Calculated properties

## Na2AgAuTe2 in P-6m2, (11-20) surface, 4.7 Å film
GGA-PBEsol results
valence band maximum below the vacuum level: 4.29 eV

## intermetallic La₄Rh in #141
r²SCAN results
cell parameter a: 8.879 Å
c-axis lattice parameter: 8.794 Å

## V2TiMoO8 in Immm, P substituting for O (next to 1 Mo, 1 Ti and 1 V), 1 in 24
GGA-PBEsol results
substitution energy E_sub: 5.96 eV

## rubidium oxide (RbO₈) in #123, Liᵢ⁰, 36-atom cell, Rb-rich
HSE06+D3(BJ) results
remark: doubtful: it includes the strain energy of another functional's geometry
ΔEf: -1.84 eV

## orthorhombic SiSe₂
PET-OMat-S+D3(BJ) (machine-learned potential) results
E_f: -0.38 eV per atom
experiment: formation enthalpy -180 kJ/mol (298 K, thermochemical tables)

## sodium copper arsenide (Na₂CuAs) in #63
GGA-PBEsol results
V/N: 20.6 Å3/atom

## BiSb₂Te₄ in #166
r2SCAN+D3(BJ) results
cell parameter a: 4.479 Å
c-axis lattice parameter: 39.63 Å
ρ: 6.967 g/cm³
mean nearest-neighbour (NN) spacing: 3.070 Å
mean layer spacing: 13.21 Å

## thallium cadmium indium bromide (TlCdInBr₆), (112̄0) surface slab, about 10 Å thick
r²SCAN results
calculated lowest direct bandgap: 3.292 eV

## Ba₄Sc₂TaSnO₁₂ in #139
HSE results
N(E) within ~0.4 eV of EF: 0.413 states/eV per atom
energy relative to the composition-weighted average of Ba₂ScSnO₆ and Ba₂ScTaO₆ in their P4/mmm forms: -19.90 meV per atom

## calcium palladium gallium germanide (CaPd₂GaGe) in #129, (100) facet, 4.2 Å film
GGA-PBEsol results
work function φ: 3.74 eV

## K₃ScH₅F in #1
GW (G0W0 from r2SCAN) results
calculated band gap Eg: 6.43 eV

## Mg₅ZnGeO₈ in #71
PBE0 results
calculated band gap Eg: 6.07 eV

## rubidium zinc phosphide (RbZnP) in #187, (112̄0) facet, 10.1 Å film
HSE results
mean nearest-neighbour (NN) spacing: 2.630 Å
separation of the film's two opposite outermost atomic planes: 9.403 Å
shortest interatomic distance: 2.203 Å

## molybdenum gallium sulfide (Mo₄GaS₈) in #216
BLYP results
electron spin polarization in an energy window around EF: -8.81 %
largest local spin magnetic moment μ_spin: 0.164 μ_B

## Ti3PdAl2 in Cmmm, (100) surface, 3.8 Å film
HLE17 results
work function φ: 4.28 eV

## intermetallic Mg₄AuSn in #166, Mn_{Mg} (10-fold site), 1 in 16
GGA-PBEsol results
substitution energy E_sub: 1.52 eV

## rubidium rhodium oxide (Rb₄RhO₄) in #12
vdW-DF-cx results
total magnetic moment per atom: 0.33 μ_B/atom

## vanadium titanium oxide (V₂Ti₂O₇) in #2, (010) facet, 10.0 Å film
HSEsol results
electron affinity: 4.84 eV

## Sc2Ir2O7 in Fd-3m
r²SCAN results
cell parameter a: 9.848 Å

## MgSn2 in R32, neutral Sn vacancy (next to 6 Mg and 6 Sn), 24-atom cell
LDA results
remark: doubtful
N(E) within ~0.4 eV of EF: 0.472 states/eV per atom

## PbZrF6 in Cmme, (110) surface, 9.3 Å film
GGA-PBEsol results
valence band maximum below the vacuum level: 8.49 eV

## lithium barium gallium phosphide (LiBaGaP₂) in #12, (100) facet, 21.6 Å film
r²SCAN results
valence band maximum below the vacuum level: 3.30 eV

## intermetallic Hf₄CoBi₂(100) surface in #140, 10.9 Å film
GGA-PBEsol results
surface energy: 1.42 J/m²

## strontium uranium copper sulfide (Sr₂UCu₂S₅) in #12
optPBE-vdW results
remark: doubtful: it includes the strain energy of another functional's geometry
E_f: -1.54 eV per atom